With EAM (force field), we obtain for CuTa [Cmcm] (remark: doubtful: it relaxed to a cell whose proportions differ from the given one's by over 8%) a V/N of 14.3 Å³/atom.
Calculations on Sr2PbRuO6 [I4/m] with MACE-MPA-0 (machine-learned potential) yield a ΔHf of -1.88 eV per atom.
With PET-OMat-S (machine-learned potential), we obtain for MnCoPt3Ni3 [P-4m2] (under biaxial strain of -2.25% in the (001) plane) an energy difference ΔE with respect to the unstrained lattice of 11.28 meV per atom and an average of the two in-plane principal stresses (tension taken as positive) of -6.387 GPa.
With rev-vdW-DF2, we obtain for Ga2B2N3P [Pmm2] (at 2 GPa) a V/N of 12.5 Å³/atom.
Calculations on HfSi3C2Ge2 [P3m1] with PET-MAD-S 1.6 (machine-learned potential) yield a GH of 51.94 GPa, a Hill-averaged Young's modulus of 137.3 GPa, an elastic stiffness c11 of 185.7 GPa, an elastic stiffness c12 of 71.99 GPa, an elastic stiffness c13 of 112.6 GPa and an elastic stiffness c33 of 210.2 GPa.
With GGA-PBEsol, we obtain for tetragonal PbTiO3 [P4mm] (-0.5% biaxial strain in the (110) plane) a V/N of 12.5 Å³/atom. Experimentally, unstrained PbTiO3 (P4mm) has a volume of 12.66 Å³/atom (90 K, diffraction).
Calculations on KHgSb [P6_3/mmc] (uniaxial [1-100] strain of -3%) with GGA-PBEsol yield an energy difference ΔE with respect to the unstrained lattice of 4.818 meV per atom and a uniaxial stress (+ tensile, − compressive) of -1.574 GPa.
Calculations on Zr2Mo5CrN8 [P2/m] with r²SCAN yield a d_min(N–first shell) of 2.071 Å and a longest N–neighbour distance in the first coordination sphere of 2.274 Å.
Calculations on PtPbCSn [P3m1] (using the GePbCSn cell parameters) with GGA-PBEsol yield a calculated bandgap of 0.00 eV.
With LDA, we obtain for TaSn4S10 [P-3m1] (uniaxial [1-100] strain of -0.8%) a density of electronic states g(E) within roughly 0.4 eV on either side of the Fermi level of 0.169 states/eV per atom.
With GGA-PBE, we obtain for MoTaW2 [Cmm2] a density of electronic states g(E) within roughly 0.2 eV on either side of the Fermi level of 0.400 states/eV per atom and a ⟨vF⟩ of 7.123 10⁵ m/s.
Calculations on Mg2Zn2S3Se [P3m1] with r²SCAN (remark: doubtful: it includes the strain energy of another functional's geometry) yield a ΔHf of -1.29 eV per atom.